We ran PBE on TiMg₄N₄ (P4̄3m) (on the lattice of Mg4ZrN4) (remark: doubtful; without LO-TO splitting) and found that its highest optical phonon frequency at Γ is 536 1/cm.
We ran HSE06@PBE on a free-standing 2D crystal of GaTe and found that its calculated VBM–CBM gap is 2.02 eV.
We ran SevenNet-l3i5 (machine-learned potential) on R-Nb₂O₅ (+1% uniaxial strain along [010]) and found that its energy relative to the unstrained structure is 0.856 meV atom⁻¹ and its uniaxial stress (+ tensile, − compressive) is 1.897 GPa.
When Sn₃HfO₈ (Cmmm) is calculated with SCAN, the electron effective mass m* is 0.22 m0.
In experiments on unstrained InP (F-43m), the volume is 25.27 Å³/atom (diffraction). We ran CHGNet 0.3.0 (machine-learned potential) on zinc blende InP (F4̄3m) (+2% biaxial strain in the (001) plane) and found that its atomic volume is 26.6 Å^3/atom.
Measurements on unstrained NiBiO3 (P-1) find an ordered moment of 1.76 μB (for Ni, 5 K, neutron powder diffraction). When NiBiO₃ (R3c) (+1.5% biaxial strain in the (11-20) plane) is calculated with PBE, the largest local spin magnetic moment μ_spin is 0.647 Bohr magnetons, the energy relative to the unstrained structure is 2.502 meV atom⁻¹ and the direction-averaged in-plane stress σip (positive for tension) is 2.449 GPa.
Experimentally, GaAs (F-43m) has a volume of 22.59 Å³/atom (diffraction). We ran MACE-MPA-0 (machine-learned potential) on zinc blende GaAs and found that its atomic volume is 23.6 Å^3/atom.
When K2ClBr (R-3m) (+0.8% biaxial strain in the (0001) plane) is calculated with PBE, the strain perpendicular to the (0001) plane is -0.771 %.
When PbSiC₂ (P6₃mc) is calculated with PBE, the atomic volume is 14.4 Å^3/atom.
When HfZrN2 (P-6m2) (+3.6% uniaxial strain along [0001], other dimensions held) is calculated with vdW-DF-C09 (remark: doubtful), the average vF is 5.602 10⁵ m/s.
When ordered Sn₀.₅Si₀.₂₅Ge₀.₂₅O₂ (Immm) (-0.75% biaxial strain in the (001) plane) is calculated with PBEsol, the cell length a is 5.974 angstrom, the b-axis lattice constant is 6.319 angstrom, the cell length c is 6.504 angstrom, the theoretical density is 6.305 g/cc, the mean nearest-neighbour distance is 1.852 angstrom and the minimum first-shell distance around O is 1.794 angstrom.
We ran mBJ on ordered PbZrS₀.₅Se₂.₅ (Amm2) (remark: doubtful) and found that its hole effective mass mh* harmonically averaged over directions is 0.951 m0.
When RuTaO4 (Cmmm) is calculated with SevenNet-l3i5 (machine-learned potential), the atomic volume is 11.4 Å^3/atom.
We ran MS2 on TiW2NbSi4 (Pmm2) and found that its calculated VBM–CBM gap is 0.00 eV.
We ran r2SCAN+D3(BJ) on ZrSe3 (P21/m) (+0.75% uniaxial strain along [100]) and found that its maximum first-shell Se–neighbour separation r_max is 2.899 angstrom and its average strain perpendicular to the loading direction is -0.117 %.
When chalcopyrite AlAgSe₂ (+3% biaxial strain in the (110) plane, other dimensions held) is calculated with PBE+D3(BJ), the lowest zone-center optical phonon frequency (negative if imaginary) is 28.60 1/cm.